DFT results

MACE-MPA-0 (machine-learned potential) gives Al1 Ga3 N4 (P4̄3m) (+1.6% uniaxial deformation along [001]) a V/N of 11 Å^3/atom.

WC predicts that Cs1 Se3 Si1 (P1̄) has a computed bandgap energy of 1.4 eV.

LDA gives Sc7In (Fm-3m) a DOS near EF (about ±0.2 eV) of 1.382 states/eV per atom.

vdW-DF3-opt1 predicts that GeBi2S2Te2 (R3m) has a V/N of 28 Å^3/atom.

r2SCAN predicts that RbTlIn2Cl4 (P2/m) (+3.6% biaxial strain in the (010) plane, other dimensions held) has a strain-induced change in total energy of 11.01 meV atom⁻¹ and a mean in-plane normal stress in the tension-positive convention of 1.334 GPa.

r2SCANh gives Ag1 Ba1 O2 (C2/m) (lattice fixed to that of SrAgO₂) a computed bandgap energy of 1.6 eV.

r2SCAN gives Ag1 Au1 Ba2 In2 Se2 Te4 (Amm2) a DOS near EF (about ±0.4 eV) of 0.159 states/eV per atom.

PBEsol predicts that Ta4AlW5 (P4/mmm) (remark: without LO-TO splitting) has a highest optical phonon frequency at Γ of 348 cm⁻¹.

HSE06 predicts that Bi2 S4 Sr1 (Cmcm) has a unit-cell edge length a of 4.025 angstrom, a b-axis length of 13.32 angstrom, a lattice parameter c of 13.67 angstrom, a density ρ of 5.744 g/cm³ and an average distance from each atom to its closest neighbor of 2.782 angstrom.

PET-OMAD-S+D3(BJ) (machine-learned potential) gives Mo1 S4 W1 (P6̄m2) (-3% uniaxial deformation along [112̄0]) a V/N of 16 Å^3/atom.

PBEsol predicts that Ti1 W2 (Cmmm) has a dimensionless electron–phonon coupling λel-ph of 0.606 and a mean free path le of conduction electrons at 300 K of 4.993 nm.

r2SCAN gives Bi2 Na1 O6 Sc1 (R3) ((0001)-plane biaxial strain: -1.5%) a unit-cell edge length a of 5.520 angstrom, a lattice parameter c of 15.74 angstrom, a density ρ of 6.979 g/cm³, an average distance from each atom to its closest neighbor of 2.119 angstrom, a minimum first-shell distance around Bi of 2.076 angstrom and a longest Bi–neighbour distance in the first coordination sphere of 2.436 angstrom.

LC-ωPBE gives ZnMoO4 (P2/c) (+1.5% uniaxial strain along [001]) (remark: without LO-TO splitting) a highest optical phonon frequency at Γ of 965 cm⁻¹. When unstrained ZnMoO4 (P2/c) is measured, the highest zone-centre phonon is 878 cm⁻¹ (powder, FT-Raman).

HSE06 gives In3 Mg2 Zr3 (C222) a DOS near EF (about ±0.4 eV) of 0.634 states/eV per atom and a frequency of the highest optical mode at Γ in the computed cell of 286.0 cm⁻¹.

PBEsol gives SnSi7 (Amm2) (+0.75% uniaxial strain along [001]) a strain-induced change in total energy of 0.393 meV atom⁻¹ and a σ_uniaxial (tensile > 0) of 0.776 GPa.

r2SCAN gives Pd1 Si1 Ti1 (P6̄m2) a bulk resistivity × MFP, c direction of 8.519 10⁻¹⁶ Ω m².